Simulation summary

When Cs2TeF6 in P63mc is calculated with r²SCAN+rVV10, the V/N is 21 Å^3/atom.
Measurements on Cs2S2 (Immm) find a volume of 43.97 Å³/atom (diffraction). We ran r²SCAN+rVV10 on dicesium disulfide in Immm, orthorhombic and found that its V/N is 41 Å^3/atom.
When RbRh2P2 in I4/mmm is calculated with r²SCAN+rVV10, the V/N is 21 Å^3/atom.
When LuMg<sub>2</sub> in I4/mmm, tetragonal is calculated with r2SCAN, the V/N is 25 Å^3/atom.
We ran r2SCAN on LiY<sub>2</sub>CCl<sub>2</sub> in P-3m1, trigonal and found that its V/N is 19 Å^3/atom.
When K<sub>4</sub>ZnBeO<sub>4</sub> in I222, orthorhombic is calculated with r2SCAN, the V/N is 15 Å^3/atom.
We ran r2SCAN on Li<sub>2</sub>YSiN<sub>3</sub> in C2/m, monoclinic and found that its V/N is 12 Å^3/atom.
When ZnO2 in Pa-3 is calculated with r²SCAN+rVV10, the V/N is 10 Å^3/atom.